{"formula": "SrCu2O2", "sg": "I4_1/amd", "xc": "optB88-vdW", "mean atomic volume [Å³ per atom]": 14.8}
{"formula": "molybdenum tribromide", "sg": "Pmmn", "observed": "volume = 28.53 Å³/atom (diffraction)", "xc": "HSEsol", "mean atomic volume [Å³ per atom]": 31.1}
{"formula": "monoclinic CaSi2O5", "observed": "volume = 10.00 Å³/atom (diffraction)", "xc": "LDA", "mean atomic volume [Å³ per atom]": 9.8}
{"formula": "Sc5Pb3", "sg": "P6_3/mcm", "observed": "volume = 23.90 Å³/atom (diffraction)", "xc": "MACE-MPA-0 (a learned potential that was trained on PBE), at its own relaxed structure and not DFT's", "mean atomic volume [Å³ per atom]": 24.8}
{"formula": "BeAl6O10", "sg": "P21/c", "xc": "PET-MAD (a learned potential that was trained on r2SCAN), at its own relaxed structure and not DFT's", "mean atomic volume [Å³ per atom]": 8.7}
{"formula": "2MC-Sb5O7I", "observed": "volume = 19.20 Å³/atom (diffraction)", "xc": "vdW-DF-cx", "mean atomic volume [Å³ per atom]": 18.5}
{"formula": "dilithium molybdate", "sg": "R-3", "observed": "volume = 13.49 Å³/atom (150 K, diffraction)", "xc": "BLYP", "mean atomic volume [Å³ per atom]": 14.3}
{"formula": "TbN", "sg": "Fm-3m", "observed": "volume = 15.01 Å³/atom (diffraction)", "xc": "BEEF-vdW", "mean atomic volume [Å³ per atom]": 15.2}
{"formula": "dysprosium orthoferrite", "sg": "Pnma", "observed": "volume = 11.31 Å³/atom (293 K, diffraction)", "xc": "r2SCAN+D3", "mean atomic volume [Å³ per atom]": 11.1}
{"formula": "TbPO4", "sg": "I41/amd", "observed": "volume = 12.18 Å³/atom (diffraction)", "xc": "r²SCAN", "mean atomic volume [Å³ per atom]": 12.1}
{"formula": "Cu2Sb", "sg": "P4/nmm", "observed": "volume = 16.28 Å³/atom (diffraction)", "xc": "rev-vdW-DF2", "mean atomic volume [Å³ per atom]": 16.4}
{"formula": "BaSnS2", "sg": "P21/c", "observed": "volume = 28.57 Å³/atom (diffraction)", "xc": "BLYP", "remark": "it relaxed far from the starting structure", "mean atomic volume [Å³ per atom]": 33.7}